crystal  space group  system  experimental value  theory  V/N [Å³ per atom]
Bi$_{4}$S$_{3}$SeTe$_{2}$  R3m  -  -  r²SCAN+rVV10  29
GaAsO$_{4}$ (gallium orthoarsenate)  Cmmm  -  GaAsO4 (P3121): volume = 13.63 Å³/atom (293 K, diffraction)  PBEsol  10
ordered Cd$_{0.25}$Zn$_{0.75}$O  P3m1  -  -  r²SCAN+D3(BJ)  13
NiPtRu$_{2}$  Cmmm  +0.8% biaxial strain in the (100) plane  -  MACE-MPA-0 (machine-learned potential)  14
PtRh$_{2}$W$_{3}$  P3m1  -  -  HSE06  15
NiV$_{2}$  P$\bar{3}$m1  -  -  PET-OMat-S (machine-learned potential)  13
AlRbPH  P6$_{3}$mc  -1.5% biaxial strain in the (0001) plane  -  SCAN  21
CsCl-type RhMn  -  +1.6% biaxial strain in the (110) plane  unstrained RhMn (Pm-3m): volume = 14.20 Å³/atom (diffraction)  r2SCAN  14
Cu$_{2}$Pd  C2/m  at 2 GPa  -  r²SCAN+D3(BJ)  12
Ga$_{2}$AlZn$_{9}$  P$\bar{1}$  -  -  PBEsol  15
Cs3RbAu2Bi2  Pm  -  -  PBEsol  41
ZnCuPdLa  R3m  -3.6% biaxial strain in the (11-20) plane  -  optB88-vdW  20